Simulation summary

Formula, Space group, System, Theory, Remark, Result, measured
Sr2LaRuO6, R-3, +1.5% biaxial strain in the (11-20) plane, vdW-DF, -, maximum spin magnetic moment on a single atom 1.946 μ_B, -
MgGe₂ZrO₅, P3m1, -0.75% biaxial strain in the (0001) plane, r²SCAN+rVV10, without LO-TO splitting, ω_max(Γ) 772 cm-1, -
barium titanate, Amm2, +1% biaxial strain in the (001) plane, GGA-PBEsol, -, length of lattice vector a 3.994 Å; unit-cell edge length b 5.711 Å; lattice parameter c 5.645 Å; calculated density 6.015 g/cm3; average nearest-neighbor distance ⟨d_NN⟩ 2.072 Å; shortest Ba–neighbor distance in the first coordination shell 2.741 Å, "BaTiO3 (Amm2): a = 3.99, b = 5.669, c = 5.682 Å (diffraction, on the paper's own axes); unstrained BaTiO3 (P4mm): density 6 g/cm³ (300 K)"
CdZnO₂, P3m1, -3% uniaxial strain along [0001], SevenNet-l3i5 (machine-learned potential), -, lowest ω_opt(Γ) (< 0 if imaginary) 37.84 cm-1, -
TiSi₃O₈, P3m1, -, LDA, -, m_h* (harmonic average over directions) 1.438 m_e, -
MgZn₃O₄, P3m1, "-3.6% biaxial strain in the (0001) plane, other dimensions held", PBE+D3(BJ), -, m_h* (harmonic average over directions) 0.740 m_e, -
InGa₂Bi₃, P3m1, -0.8% biaxial strain in the (0001) plane, SevenNet-l3i5 (machine-learned potential), -, energy difference ΔE with respect to the unstrained lattice 0.840 meV atom⁻¹; mean in-plane stress σ_∥ (positive = tensile) -0.470 GPa, -
Pb₂SSe, R3̄m, on the lattice of Sn2SSe, LDA, -, calculated electronic band gap 0.00 eV, "unstrained PbS0.5Se0.5 (alloy, Fm-3m): band gap 0.33 eV (300 K)"
Mg₃Zn₃S₅Se, P3m1, -0.75% uniaxial strain along [11-20], r²SCAN, -, m_h* (harmonic average over directions) 0.501 m_e; energy difference ΔE with respect to the unstrained lattice 0.308 meV atom⁻¹; σ_uniaxial (tensile > 0) -0.578 GPa, -
scandium chromite, P4mm, at 6 GPa, GGA-PBEsol, -, length of lattice vector a 3.664 Å; lattice parameter c 3.949 Å; calculated density 4.540 g/cm3; average nearest-neighbor distance ⟨d_NN⟩ 1.919 Å; average Sc-site bond length (4 nearest neighbors) 2.155 Å, -
Cu2GaAlO4, P-3m1, -, r²SCAN, -, E_form -1.89 eV per atom, -
TiSnS₄, P3m1, -2% biaxial strain in the (0001) plane, GGA-PBEsol, doubtful: the gap is so narrow that the bands may be crossed or inverted, calculated direct band gap 0.466 eV, -
Li2IBr, P4/mmm, -, r²SCAN, -, length of lattice vector a 4.106 Å; lattice parameter c 5.764 Å; calculated density 3.771 g/cm3; average nearest-neighbor distance ⟨d_NN⟩ 2.882 Å, -
TiV₄Si₃, I4/mcm, -1.2% biaxial strain in the (001) plane, MACE-MPA-0 (machine-learned potential), -, mean atomic volume 13.2 Å^3/atom, -
cubic Laves phase LuAl₂, -, on the lattice of ScAl2, GGA-PBEsol, -, density of states within about 0.2 eV of the Fermi energy 0.617 states/eV per atom, -
defect chalcopyrite CdGa2S4, I-4, -, GGA-PBE, -, "lowest ω_opt(Γ) (< 0 if imaginary) 79.16 cm-1; relative permittivity ε_r (electronic contribution, averaged over directions) 5.856; long-wavelength index of refraction (isotropic average) 2.420; birefringence Δn (n_e − n_o) 0.003", "electronic permittivity 6.2 (along c, 300 K), refractive index 2.3 (in the basal plane)"